Calculated properties

AgPdPtCo [#47]
functional: EAM (force field)
remark: without LO-TO splitting
highest optical phonon frequency at Γ: 228 1/cm

GaIn2AsSb2 [#6]
functional: PET-MAD-S 1.6 (machine-learned potential)
K_0: 48 GPa

ReW3O12 [#38]
functional: LAK
remark: doubtful: it includes the strain energy of another functional's geometry
enthalpy of formation: -2.21 eV per atom

ordered In0.5Al0.5Sb [#156], uniaxial strain ε = +1% along [11-20]
functional: DFT-r2SCAN
remark: without LO-TO splitting
highest optical phonon frequency at Γ: 308 1/cm

Sn2MnO5 [#63]
functional: DFT-r2SCAN
max. atomic spin moment m_s: 4.520 μ_B

Ga2In4P3As3 [#8], (001) biaxial strain, ε = -1.5%
functional: DFT (LDA)
remark: doubtful: the gap is so narrow that the bands may be inverted
average electron effective mass: 0.03 m_e

InTe [#194]
functional: PBEsol+D3
mean atomic volume: 33.9 Å3/atom
lab value: InTe (Fm-3m): volume 29.22 Å³/atom (diffraction)

Hg3AsSe4I [P63mc], +1.12% shear strain between [1-100] and [11-20]
functional: PBE+D3(BJ)
strain energy per atom: 0.210 meV/atom
σ_shear: 0.215 GPa

W3NbS7Se [#156], uniaxial strain ε = -1% along [1-100]
functional: PBE+D3(BJ)
a: 3.181 Å
lattice parameter c: 24.25 Å
ρ_calc: 7.360 g/cm^3
mean nearest-neighbour distance: 2.424 Å
minimum first-shell distance around S: 2.400 Å
d_max from S to its first coordination shell: 2.444 Å

Pt2ZrSe6 [#164], (0001) biaxial strain, ε = +1.2%
functional: GFN1-xTB (tight binding)
remark: doubtful: it relaxed to a cell whose proportions differ from the given one's by over 8%
mean atomic volume: 20.4 Å3/atom

Mg2GeO4 [#227], (110) biaxial strain, ε = -1%
functional: GLLB-SC
average electron effective mass: 0.41 m_e

SiGe [P-6m2]
functional: MACE-MPA-0 (machine-learned potential)
Voigt–Reuss–Hill shear modulus: 47.86 GPa
VRH Young's modulus: 119.5 GPa
C11: 146.7 GPa
C12: 52.77 GPa
C13: 34.75 GPa
C33: 173.4 GPa

GeSe, freestanding sheet, +1% in-plane biaxial strain
functional: DFT-PBE
mean nearest-neighbour distance: 2.538 Å
thickness between the outermost atoms: 2.585 Å
minimum first-shell distance around Se: 2.538 Å
d_max from Se to its first coordination shell: 2.672 Å

Hf2Ti3N5 [I4/mmm], +0.75% uniaxial strain along [100]
functional: PET-MAD-S 1.6 (machine-learned potential)
mean atomic volume: 10.5 Å3/atom

ordered Nb1.5Ta1.5Al [#25]
functional: PET-MAD-S 1.6 (machine-learned potential)
mean atomic volume: 17.5 Å3/atom

Ba3Sn2TiO9 [P4/mmm]
functional: mBJ
theoretical smallest direct gap: 2.779 eV

ordered Mo0.5W0.5 [#221], using the NbW cell parameters
functional: DFT-PBEsol
density of states within about 0.2 eV of the Fermi energy: 0.571 states/eV per atom

TiMgO3 [#99], pressurized to 5 GPa
functional: HSEsol
theoretical smallest direct gap: 4.860 eV
lab value: TiMgO3 (R-3) at ambient pressure: band gap 3.7 eV (298 K)

Cd2ZnS3 [I-4m2], +2% uniaxial strain along [100]
functional: DFT-r2SCAN
average electron effective mass: 0.17 m_e

SbAlP2 [#160]
functional: DFT-PBEsol
remark: doubtful
density of states within about 0.2 eV of the Fermi energy: 0.104 states/eV per atom

VCoHgO4 [#63]
functional: PBE+U
enthalpy of formation: -1.50 eV per atom

Ga2Te5 [#87]
functional: r2SCAN+D4
lowest q = 0 optical phonon frequency ν_opt (minus sign if imaginary): 66.67 1/cm

VMnBa2Sb4 [#119], (001) biaxial strain, ε = +1.5%
functional: DFT-PBEsol
remark: not the ground state
theoretical band gap: 0.00 eV

BaHCl [#129]
functional: GW (G0W0 from LDA)
theoretical smallest direct gap: 5.476 eV

HfSi4C5 [I-4]
functional: DFT-PBEsol
enthalpy of formation: -0.14 eV per atom

D0a Ni3Nb, (001) in-plane biaxial strain of -3%, no out-of-plane cell relaxation
functional: DFT-PBE
mean nearest-neighbour distance: 2.475 Å
minimum first-shell distance around Nb: 2.484 Å
d_max from Nb to its first coordination shell: 2.619 Å

ZnCd2Te3 [#44], uniaxial strain ε = +0.75% along [001]
functional: DFT-PBEsol
a: 4.462 Å
lattice parameter b: 13.42 Å
lattice parameter c: 6.411 Å
ρ_calc: 5.823 g/cm^3
mean nearest-neighbour distance: 2.691 Å
minimum first-shell distance around Zn: 2.628 Å

HfSe2, freestanding sheet
functional: HSEsol
theoretical smallest direct gap: 2.236 eV

CrGa2O5 [#63]
functional: PBE+U
max. atomic spin moment m_s: 2.130 μ_B

WHfO5 [#107]
functional: DFT-r2SCAN
mean atomic volume: 19.2 Å3/atom

SnSe, freestanding sheet, +1% in-plane biaxial strain
functional: DFT-r2SCAN
remark: doubtful: it relaxed to a cell whose proportions differ from the given one's by over 8%
E_vac − E_VBM: 4.90 eV

InGaBiI [P63mc]
functional: rSCAN
remark: doubtful: it includes the strain energy of another functional's geometry
enthalpy of formation: -0.13 eV per atom